Calculated properties

Al2GaP3 (P3m1) / SevenNet-0 (machine-learned potential) / atomic volume: 20.9 A^3/atom
ordered Si1.5Ge0.5C (P3m1), P = 6 GPa / DFT (PBE) / atomic volume: 12.7 A^3/atom
HgTe (P3221) / PET-OMat-S (machine-learned potential) / atomic volume: 33.8 A^3/atom; vs experiment: HgTe (F-43m): volume 33.70 Å³/atom (diffraction)
A15 Ti3Ir (Pm-3n) / DFT (PBEsol) / atomic volume: 15.2 A^3/atom; vs experiment: volume 15.71 Å³/atom (diffraction)
α-MgH2 (P42/mnm), P = 8 GPa / PBE+D4 / atomic volume: 8.7 A^3/atom; vs experiment: MgH2 (P42/mnm) at ambient pressure: volume 10.27 Å³/atom (diffraction)
cubic perovskite PbCsBr3 / DFT (PBE) / atomic volume: 43.4 A^3/atom; vs experiment: volume 40.45 Å³/atom (diffraction)
Y2Se2HI (Pmm2) / MACE-MPA-0+D3(BJ) (machine-learned potential) / atomic volume: 24.9 A^3/atom
Sc5In2N7 (I-4m2) / PW91 / atomic volume: 15.1 A^3/atom
cubic SrF2 / DFT (PBEsol) / atomic volume: 16.0 A^3/atom; vs experiment: volume 16.26 Å³/atom (diffraction)
tetragonal BaTiO3 (P4mm), +2% biaxial strain in the (001) plane / DFT (PBE) / atomic volume: 13.6 A^3/atom; vs experiment: unstrained BaTiO3 (P4mm): volume 12.86 Å³/atom (diffraction)
FeAl (Pm-3m), +1.2% biaxial strain in the (001) plane / DFT (PBEsol) / atomic volume: 11.7 A^3/atom; vs experiment: unstrained FeAl (Pm-3m): volume 12.32 Å³/atom (diffraction)
Ta3W2Pt5 (P4/mmm), -0.75% biaxial strain in the (001) plane / DFT (PBE) / atomic volume: 15.8 A^3/atom